First-principles data

## AsBrHg$_2$ [Pmma, #51]
r2SCAN+D4 results
electron density-of-states effective mass: 0.12 m0
minimum energy separation to the next conduction band for states near the CBM: 0.96 eV
minimum directional electron effective mass: 0.06 m0
heaviest principal electron mass: 0.21 m0
interband spacing to the next-higher band at the electron band edge: 1.06 eV
hole density-of-states effective mass: 2.03 m0

## O$_6$Sn$_2$Zr [P-31m, #162], temperature: 300, grain: 20
Boltzmann equation in PET-MAD, on a structure that the potential relaxed and DFT didn't results
relative coherence contribution to the lattice thermal conductivity at 300 K (BTE, machine-learned potential): 2 %
four-phonon scattering fraction for heat-carrying phonons at 300 K (BTE, MLIP): 2 %
phonon mean free path at 50% cumulative lattice thermal conductivity at 300 K (BTE, machine-learning potential): 68.9 nm
direction-averaged κ$_L$ for 20 nm grains at 300 K from the phonon BTE with an MLIP: 5.74 W/(m K)

## PaO2(IO3) [Pmn21]
r²SCAN results
remark: without LO-TO splitting
maximum zone-center phonon frequency (no LO-TO splitting): 874 1/cm

## Al$_4$Ca [I4/mmm, #139]
phonons alone in r2SCAN, at 300 K results
mean free path of conduction electrons at 300 K with the r2SCAN meta-GGA: 9.2 nm

## ScHO [R-3m]
r²SCAN results
atomic volume: 10.1 Å³/atom

## MgPd$_2$Sn [Fm-3m, #225]
PBEsol results
mass density: 8.98 g/cc
total DOS at the Fermi energy: 0.35 per eV per atom

## AlAs$_4$LiSn$_2$ [Pc, #7]
r²SCAN results
mass density: 4.62 g/cc
energy above the lowest-energy combination of other phases: 1 meV per atom
atomization energy per atom: 3.25 eV atom⁻¹

## Al$_5$Pt$_3$Si [Imm2, #44]
r²SCAN results
mass density: 8.20 g/cc
energy above the lowest-energy combination of other phases: 12 meV per atom
atomization energy per atom: 5.32 eV atom⁻¹
total DOS at the Fermi energy: 0.36 per eV per atom

## ClIO$_2$Sb$_2$ [P-1, #2]
an independent-particle absorption spectrum (r2SCAN, shifted to HSE06's gap) results
absorption onset (α = 1 μm⁻¹): 2.96 eV
electronic contribution to the relative permittivity at the independent-particle level: 4.50
V$_d$: 10.9
difference in optical absorption threshold between polarizations: 0.80 eV
birefringence at 350 nm: 0.669
real refractive index (350 nm): 2.51

## HfLi$_2$N$_2$ [P-3m1, #164]
HSE06 results
calculated band-gap energy: 2.93 eV

## BaGaGeH [P3m1, #156]
r2SCAN+rVV10 with independent particles and HSE06's gap, where absorption reaches 1 per μm results
absorption onset (α = 1 μm⁻¹): 0.99 eV

## Ca$_2$In [Pnma, #62]
r²SCAN results
solar absorptance α$_s$ (flat surface): 42 %
−ε$_1$/ε$_2$ at 350 nm: 0.27
reflectance at 350 nm: 40 %
T$_{vis}$ (daylight, 10 nm thick film): 32 %
variation of reflectance R with polarisation at 350 nm: 7 points
intermediate principal plasma energy normalized to the largest: 0.91

## AlGeLuO$_5$ [Pbam, #55]
an optimally tuned hybrid (PBE-based) results
tuned SR EXX fraction: 29.9 %
spread of the Wannier function used for tuning: 1.02 Å²

## Br$_3$H$_8$I$_5$Sr$_8$ [Pm, #6]
r2SCAN+rVV10 results
enthalpy of formation: -1.47 eV atom⁻¹

## BaNiAsH [P4/nmm]
r2SCAN, from the Fermi surface results
mean plasma frequency: 3.59 eV

## Be$_3$Cu$_2$Ni$_7$Si$_2$ [R-3m, #166]
phonons alone in PBEsol, at 300 K results
electron mean free path at 300 K: 7.2 nm

## rubidium hydroxide [Cmc2$_1$, #36]
r²SCAN results
enthalpy of formation: -1.39 eV atom⁻¹
measured: RbOH (P21/m): formation enthalpy -418.8 kJ/mol (single crystal, 298 K)

## InHI2 [Immm]
r²SCAN results
remark: without LO-TO splitting
maximum zone-center phonon frequency (no LO-TO splitting): 1197 1/cm

## NaCaHg2 [Fm-3m]
r²SCAN results
minimum over directions of the r2SCAN phonon-limited resistivity ρ at 300 K: 19.90 μΩ cm
maximum-to-minimum directional resistivity ratio from the r²SCAN functional: 1
phonon contribution to the resistivity at 77 K (Ziman formula, r2SCAN meta-GGA): 4.71 μΩ cm
r2SCAN phonon-limited TCR at 300 K: 0.34 % per K
electron mean free time in the Drude model at 300 K: 5.1 fs
plasma energy ħω_p (r2SCAN): 6.95 eV

## Cl$_2$F$_2$Hf [P2/c, #13]
r2SCAN+rVV10 results
frequency of the lowest-lying optical mode: 22 1/cm
top of the phonon spectrum at Γ with the LO–TO correction applied: 546 1/cm
total bandwidth of hyperbolic dispersion: 203 1/cm
ω$_{min}$ of the polar optical modes: 85 1/cm

## lead hafnium oxide [P4mm, #99]
HSE06 results
calculated band-gap energy: 3.21 eV
measured: PbHfO3 (perovskite, Pbam): band gap 3.4 eV (optical measurement)

## Hg2Zn3(CN)4Cl2 [Cm]
HSE06 results
calculated E$_g$^dir: 3.98 eV

## Cu$_3$NaO$_2$ [R-3m, #166]
r²SCAN results
mass density: 4.69 g/cc

## CsCu$_3$Se$_2$ [P-3m1, #164]
HSE06 results
net magnetic moment μ: 0.00 μB per atom